How well do first-principles methods describe PtI4 (Pbca)?

### Volume
| source | value | notes |
|---|---|---|
| r2SCAN+rVV10 | 34.88 Å³/atom | calculated |
| measured | 34.80 Å³/atom | diffraction |